Simulation summary

tetragonal Sc5CoGa4 (No. 123), -3% biaxial strain in the (001) plane by PBEsol+SOC → D(E) averaged from about 0.2 eV below to about 0.2 eV above EF 0.478 states/eV per atom, highest spin magnetic moment among all atomic sites 0.708 Bohr magnetons, magnitude of the largest atomic orbital magnetic moment 0.033 Bohr magnetons
triclinic RbGaBr6 (No. 1) by DFT-r2SCAN (remark: doubtful) → electron effective mass 2.26 m0
NaHf2N3 (P-3m1) by PET-OMAD-S+D3(BJ) (machine-learned potential) → ΔHf -1.67 eV per atom
orthorhombic HfRh5 (No. 65), -1.5% biaxial strain in the (100) plane by PET-OMAD-S (machine-learned potential) → energy relative to the unstrained structure 7.771 meV per atom, mean in-plane stress (negative in compression) -5.906 GPa
AlTe (C2/m) by PBEsol+D3(BJ) → V/N 28.7 A^3/atom
tetragonal Ta2W2Ru (No. 139) by r²SCAN+SOC → calculated bandgap 0.00 eV
Rb2ScSbS4 (P2/m) by DFT-r2SCAN → ΔHf -1.39 eV per atom
cubic Rh7Co (No. 225) by DFT-PBEsol (remark: not the ground state; without LO-TO splitting) → ω_max(Γ) 264 cm⁻¹
monoclinic ordered FeSi0.25Ge0.75 (No. 8), no spin by DFT-r2SCAN → D(E) averaged from about 0.4 eV below to about 0.4 eV above EF 1.091 states/eV per atom
rhombohedral Pb4S2SeTe (No. 166), R-3m order with 20% unlike pairs by SevenNet-0 (machine-learned potential) → bulk modulus 43 GPa
monoclinic C10H8Br2Fe (No. 4) by HSE06+D3(BJ) (remark: without LO-TO splitting) → ω_max(Γ) 3283 cm⁻¹; vs expt.: highest zone-centre phonon = 3110 cm⁻¹ (powder, 295 K, FTIR in KBr pellet)
triclinic GaAlSTeSe (No. 1), -1.5% biaxial strain in the (100) plane by DFT-r2SCAN → energy at which optical absorption first reaches 10 per micrometre 2.916 eV, optical reflectance for 589 nm light 23.51 %, refractive index at 589 nm 2.882, k (589 nm) 0.000, refractive index at 193 nm 1.993, k (193 nm) 2.240
monoclinic scandium oxyfluoride (No. 14), -1% biaxial strain in the (001) plane by optB86b-vdW → calculated minimum direct band gap 4.648 eV
tetragonal Mg4MnSe4Te (No. 82) by DFT-PBEsol → ΔHf -0.93 eV per atom
tetragonal Co2AuSn (No. 123) by DFT-PBEsol → elastic stiffness coefficient c12 105.7 GPa, elastic stiffness coefficient c13 162.7 GPa, elastic stiffness coefficient c33 224.2 GPa, elastic stiffness coefficient c44 113.0 GPa, highest spin magnetic moment among all atomic sites 0.653 Bohr magnetons, νH 0.319
tetragonal CaPb4Te5 (No. 87) by DFT-PBEsol → hole effective mass mh* harmonically averaged over directions 0.186 m0, 50th-percentile optical transition energy 2.224 eV